Computed values

## In2Ga3P5 (indium gallium phosphide) (#160), Hg on the In site (Hg_{In}) (site 2 of 2), 12.5% Hg doping
DFT (PBEsol) results
a: 3.950 angstrom
lattice constant c: 49.03 angstrom
mean dopant–neighbour distance over the 4 closest atoms: 2.494 angstrom
ΔV/V (per-atom volumes): -0.440 %

## CuPt-ordered In2AsSb (R3m), Se substituting for Sb, 1 in 7
DFT (r2SCAN) results
a: 4.480 angstrom
lattice constant c: 21.94 angstrom
mean dopant–neighbour distance over the 4 closest atoms: 2.773 angstrom
ΔV/V (per-atom volumes): -0.219 %

## Mo2Se3Te (P3m1), In substituting for Mo (next to 6 Se), 1 in 8
PBE+D3(BJ) results
a: 3.409 angstrom
lattice constant c: 12.78 angstrom
mean dopant–neighbour distance over the 6 closest atoms: 2.692 angstrom
ΔV/V (per-atom volumes): 3.271 %

## FeB-type HfSi (Pnma)
DFT (PBEsol) results
a: 6.828 angstrom
lattice constant b: 3.758 angstrom
lattice constant c: 5.201 angstrom
density: 10.28 g/cc
average nearest-neighbor distance ⟨d_NN⟩: 2.568 angstrom
minimum atomic pair distance r_min: 2.450 angstrom
measured: a = 6.889, b = 3.772, c = 5.223 Å (diffraction, on the paper's own axes), density = 10.27 g/cm³ (FeB type)

## aluminum
DFT (PBEsol) results
a: 4.019 angstrom
density: 2.761 g/cc
average nearest-neighbor distance ⟨d_NN⟩: 2.842 angstrom
minimum atomic pair distance r_min: 2.842 angstrom
measured: a = 4.04 Å (fcc, 298 K), density = 2.7 g/cm³ (cast)

## CaC2-II (C2/c)
DFT (r2SCAN) results
a: 6.607 angstrom
lattice constant b: 4.172 angstrom
lattice constant c: 7.342 angstrom
density: 2.196 g/cc
average nearest-neighbor distance ⟨d_NN⟩: 1.692 angstrom
β (conventional cell): 106.7 °
measured: a = 6.6, b = 4.19, c = 7.31 Å (83 K, on the paper's own axes), density = 2.17 g/cm³ (II, X-ray density)

## GST124 (#160), In on the Ge site (In_{Ge}), 1-in-4 replacement
rev-vdW-DF2 results
a: 4.292 angstrom
lattice constant c: 41.34 angstrom
mean dopant–neighbour distance over the 3 closest atoms: 2.965 angstrom
ΔV/V (per-atom volumes): 0.832 %

## rubidium auride (#221), Pt on the Au site (Pt_{Au}), 6.25% Pt doping
DFT (PBEsol) results
a: 4.014 angstrom
mean dopant–neighbour distance over the 8 closest atoms: 3.411 angstrom
ΔV/V (per-atom volumes): -1.146 %

## double perovskite strontium nickel molybdate (#87)
DFT (r2SCAN) results
a: 5.539 angstrom
lattice constant c: 7.923 angstrom
measured: a = 5.549, c = 7.896 Å (diffraction)

## iron diarsenide (#58)
DFT (PBE) results
a: 5.315 angstrom
lattice constant b: 6.002 angstrom
lattice constant c: 2.891 angstrom
measured: a = 5.301, b = 5.986, c = 2.882 Å (diffraction, on the paper's own axes)

## TiMoS2Se2 (#187)
PBE+D3(BJ) results
a: 3.294 angstrom
lattice constant c: 12.05 angstrom

## Hg2AsI (#160), Te on the I site (Te_{I}), 1-in-7 replacement
DFT (LDA) results
a: 4.412 angstrom
lattice constant c: 22.35 angstrom
mean dopant–neighbour distance over the 4 closest atoms: 2.831 angstrom
ΔV/V (per-atom volumes): -1.010 %

## B2 MgAg (Pm-3m), In substituting for Mg, 1 in 16
DFT (PBE) results
a: 3.340 angstrom
mean dopant–neighbour distance over the 8 closest atoms: 2.938 angstrom
ΔV/V (per-atom volumes): 0.587 %

## SrPd2As2 (strontium palladium arsenide) (#139)
DFT (PBE) results
a: 4.446 angstrom
lattice constant c: 10.38 angstrom
density: 7.291 g/cc
average nearest-neighbor distance ⟨d_NN⟩: 2.739 angstrom
minimum atomic pair distance r_min: 2.574 angstrom
measured: a = 4.383, c = 10.179 Å

## GeSiP2 (#8)
DFT (PBEsol) results
a: 6.521 angstrom
lattice constant b: 3.457 angstrom
lattice constant c: 6.541 angstrom
density: 4.066 g/cc
average nearest-neighbor distance ⟨d_NN⟩: 2.350 angstrom
β (conventional cell): 115.7 °

## NbWSe4 (niobium tungsten selenide) (#164), Cr on the W site (Cr_{W}), 1-in-6 replacement
r²SCAN+rVV10 results
a: 3.377 angstrom
lattice constant c: 26.02 angstrom
mean dopant–neighbour distance over the 6 closest atoms: 2.475 angstrom
ΔV/V (per-atom volumes): -0.430 %